ordered Ta0.25Nb0.75Co2 [P3m1], magnetic moments reversed on every other (11-20) plane
functional: PBEsol
computed energy band gap: 0.00 eV

A7 Sb
functional: PBE
wavenumber of the lowest-lying optical phonon at the Brillouin zone centre (negative if imaginary): 111.5 cm-1

O5 Sn1 W1 [I4mm]
functional: PBEsol
mean atomic volume: 18.5 Å3/atom

TaN [P63/mmc]
functional: rev-vdW-DF2
computed energy band gap: 0.00 eV
experimental value: TaN (ε, hexagonal B35): band gap = 0 eV (a metal, no gap)

zinc-blende InAs [F-43m], (110) in-plane biaxial strain of +2.25%, no out-of-plane cell relaxation
functional: GFN1-xTB (tight binding)
remark: without LO-TO splitting
highest phonon wavenumber at q = 0 (without LO–TO splitting): 212 cm-1
experimental value: unstrained InAs (F-43m): highest zone-centre phonon = 217 cm⁻¹ (at room temperature, by Raman scattering)

Cd1 Cl1 H1 O1 [P63mc], ε_[11-20] = +1.2%, uniaxial
functional: PBE
lattice parameter along the a axis: 3.728 Å
unit-cell parameter c: 10.64 Å
mass density: 4.239 g/cm³
mean nearest-neighbour distance: 1.746 Å
shortest center-to-vertex distance in the Cl coordination polyhedron: 2.717 Å
d_max from Cl to its first coordination shell: 2.834 Å
experimental value: unstrained Cd1 Cl1 H1 O1 (CdI2 type, P63mc): a = 3.66, c = 10.27 Å

Fe1 Mo1 Si2 [P21], (001) biaxial strain, ε = +2%
functional: MACE-MPA-0 (machine-learned potential)
elastic strain energy: 8.971 meV atom⁻¹
average in-plane stress (σxx + σyy)/2 (tensile > 0): 5.372 GPa

Bi1 Sb1 Se3, 2D sheet, biaxial in-plane strain ε = -2%
functional: HSE06
remark: doubtful
electron affinity (EA): 4.43 eV

RbKRhF6 [F-43m], -1.5% uniaxial strain along [001]
functional: SevenNet-l3i5 (machine-learned potential)
mean atomic volume: 18.0 Å3/atom

rutile NiF2
functional: PBE
remark: not the ground state
computed energy band gap: 1.01 eV
experimental value: band gap = 9.0 eV

Li8 O6 V1 [R-3], (0001) biaxial strain, ε = +0.75%
functional: PBEsol
magnetic moment per atom: 0.07 μB/atom

ordered Ga0.5Al0.5N [Pm]
functional: LDA
heat of formation: -1.30 eV/atom

ordered LiTa0.5Nb0.5O3 [R3], (0001) biaxial strain, ε = +2%
functional: PBE
remark: doubtful
conduction-band effective mass: 1.41 m_0

Al2 Ni1 Rh1 [P4/mmm], pressure: 6 GPa
functional: r2SCAN
computed energy band gap: 0.00 eV

Cs2AuPI6 [P4/mmm]
functional: MACE-MPA-0 (machine-learned potential)
remark: without LO-TO splitting
highest phonon wavenumber at q = 0 (without LO–TO splitting): 131 cm-1

Co1 Fe7 [P-6m2]
functional: MEAM (force field)
C44: 48.07 GPa
VRH Poisson's ratio: 0.370
polycrystalline longitudinal elastic wave velocity vl: 5.592 km/s
vt (polycrystal): 2.543 km/s
θD^el: 376.2 K

Ga5 In1 N6 [Cm], (001) biaxial strain, ε = +2%
functional: PBE
mean atomic volume: 12.8 Å3/atom

Mo3 S4 Se4 Ti1 [Pmm2], (010) biaxial strain, ε = +3%
functional: GFN1-xTB (tight binding)
remark: doubtful: it relaxed to a cell whose proportions differ from the given one's by over 8%
mean atomic volume: 19.7 Å3/atom

ZrSiC2 [P3m1]
functional: PBEsol
lattice parameter along the a axis: 3.316 Å
unit-cell parameter c: 11.05 Å
mass density: 4.520 g/cm³
mean nearest-neighbour distance: 1.980 Å

Ag1 Ga1 O2 [R3m]
functional: PBEsol
computed energy band gap: 0.33 eV
experimental value: Ag1 Ga1 O2 (β, cristobalite type): band gap = 2.18 eV

As1 Ga3 In1 N3 [P3m1]
functional: r2SCAN
average DOS within approximately ±0.2 eV of the Fermi level: 0.109 states/eV per atom

WMoS2Te2, sheet, +1.2% biaxial strain in its plane
functional: HSE06@PBE
computed energy band gap: 1.53 eV

Co1 Te2 Zn1 [Pmmm], using the ZnMnTe2 cell parameters
functional: PBEsol
remark: doubtful
average DOS within approximately ±0.4 eV of the Fermi level: 1.086 states/eV per atom

In2TeSe [R3m]
functional: TPSS
remark: doubtful: it includes the strain energy of another functional's geometry
heat of formation: -0.38 eV/atom

In2SeS [P-3m1]
functional: PBE
hole conductivity effective mass (directional harmonic mean): 0.187 m_0

Al1 As1 Ge1 Se1 [P4/mmm]
functional: r2SCAN
heat of formation: -0.21 eV/atom

Ga2 N5 Sc2 Y1 [Imm2]
functional: LDA
heat of formation: -1.32 eV/atom

wurtzite GaN [P63mc], initially wurtzite
functional: PBE+D3(BJ)
mass density: 6.031 g/cm³
mean nearest-neighbour distance: 1.954 Å
lattice parameter along the a axis: 3.197 Å
unit-cell parameter c: 5.209 Å
shortest distance between gallium and a neighbouring atom: 1.954 Å
experimental value: density = 6.09 g/cm³ (298 K), a = 3.189, c = 5.186 Å (wurtzite, single crystal, 5e+19 carriers per cm³, 298 K, platelets grown at high pressure, high free-electron concentration, X-ray diffraction)

CdHgBr2I2 [P-4m2], -1.5% biaxial strain in the (001) plane
functional: PBE+D3(BJ)
lattice strain perpendicular to the (001) planes: 2.272 %

Zn2SiGeSb4 [Pc]
functional: r2SCAN
Sb-site bond length averaged over the 4 nearest neighbours: 2.631 Å

Si5GeN8 [Cc], +4.5% shear strain between [001] and [010]
functional: PBE+D3(BJ)
remark: doubtful
hole conductivity effective mass (directional harmonic mean): 1.417 m_0

Se3 Si1 Zn1 [Cm], pressure: 2 GPa
functional: rVV10
lattice parameter along the a axis: 14.31 Å
cell length b: 3.593 Å
unit-cell parameter c: 8.991 Å
mass density: 4.765 g/cm³
mean nearest-neighbour distance: 2.389 Å
shortest center-to-vertex distance in the Si coordination polyhedron: 2.295 Å